DFT results

compound; space group; system; functional; calculated band gap [eV]; observed
MgAg2Cd; Fm-3m, no. 225; -; LDA; 0.00; -
BaAlGeH; P3m1, no. 156; -; PBEsol; 0.68; -
NiRu; P4/mmm, no. 123; -; WC; 0.00; -
body-centered cubic elemental lithium; -; (001) biaxial strain, ε∥ = -4.5%, ε⊥ = 0; optB88-vdW; 0.00; unstrained Li (bcc, Im-3m): band gap 0 eV (a metal, no gap)
GaP (gallium monophosphide); -; lattice parameters set to AlP values; HSE06@PBE; 2.27; GaP (F-43m): band gap 2.25 eV (p-type)
Rb (elemental rubidium); Im-3m, no. 229; 8 GPa; r²SCAN; 0.00; Rb (Im-3m) at ambient pressure: band gap 0 eV (a metal, no gap)
IrO2; P42/mnm; -0.75% biaxial strain in the (100) plane; optB88-vdW; 0.00; unstrained IrO2 (rutile, P42/mnm): band gap 0 eV (metallic, no gap)
rock-salt magnesium monosulfide; -; 10 GPa; GW (G0W0@PBE); 4.56; -
YAlN2; P3m1, no. 156; biaxial ε∥ = +3%, (0001) plane; HSE06@PBE; 2.78; -
B3 beryllium monosulfide; -; +0.8% uniaxial strain parallel to [111]; HSE06; 4.12; unstrained BeS (F-43m): band gap 5.5 eV
Nb (columbium); -; 4 GPa; r²SCAN; 0.00; Nb (Im-3m) at ambient pressure: band gap 0 eV (a metal, no gap)
NaCl-type strontium monoselenide; -; -; GW (G0W0@PBE); 3.47; band gap 3.81 eV (NaCl type, single crystal, 2 K, indirect, X conduction band to Gamma valence band)
B1 calcium monosulfide; -; biaxial ε∥ = +1.6%, (111) plane; LDA; 1.93; unstrained CaS (Fm-3m): band gap 4.4 eV (indirect)
brucite MgH2O2; P-3m1, no. 164; 3 GPa; HSE06@PBE; 6.78; -
Na3Li; Fm-3m, no. 225; -; PBE; 0.00; -
zinc-blende BP; F-43m; -1.2% biaxial strain in the (001) plane; GW (G0W0@PBE); 1.76; unstrained BP (adamantine, F-43m): band gap 2.0 eV (300 K)